First-principles data

| formula | symmetry | system | lab value | method | remark | result |
|---|---|---|---|---|---|---|
| TiS₂ | No. 141 | Sr replacing Ti (Sr_Ti), 1-in-8 replacement | TiS2 (P-3m1): band gap 0.3 eV (give or take 0.1, an indirect gap, at an unstated temperature, by angle-resolved photoemission, on a nearly stoichiometric sample) | HSE06 | - | calculated widest gap near the Fermi level 0.506 eV; calculated gap between filled and empty levels 0.000 eV; largest spin moment on one atom 0.000 μB |
| InGa₆P₂As₅ | No. 8 | - | - | PBEsol | - | calculated widest gap near the Fermi level 0.579 eV; calculated gap between filled and empty levels 0.579 eV |
| InGaPAs | No. 115 | - | - | GW (G0W0@r2SCAN) | - | calculated widest gap near the Fermi level 1.288 eV; calculated gap between filled and empty levels 1.288 eV |
| CsB₂TaO₆ | No. 31 | Ga replacing B (Ga_B), 25% Ga-doped | - | rMS-RPBEl | - | calculated widest gap near the Fermi level 3.454 eV; calculated gap between filled and empty levels 3.454 eV |
| hexagonal CdS | - | - | band gap 2.42 eV (wurtzite, at Γ) | GW (G0W0@r2SCAN) | - | calculated widest gap near the Fermi level 2.005 eV; calculated gap between filled and empty levels 2.005 eV |
| cubic ZrV₂O₇ | No. 205 | In replacing Zr (In_Zr), 1-in-4 replacement | undoped ZrV2O7 (Pa-3): optical gap 2.05 eV (ceramic, 298 K, UV-vis absorption) | r2SCAN | - | calculated widest gap near the Fermi level 2.957 eV; calculated gap between filled and empty levels 0.000 eV |
| CdGa₄O₇ | No. 15 | neutral O interstitial (Oᵢ), calculated in a cell of 24 atoms | - | LDA | - | calculated widest gap near the Fermi level 1.726 eV; calculated gap between filled and empty levels 1.726 eV |
| 2H-VSe2 | P63/mmc | - | - | SCAN0 | doubtful | calculated widest gap near the Fermi level 1.048 eV; calculated gap between filled and empty levels 1.048 eV |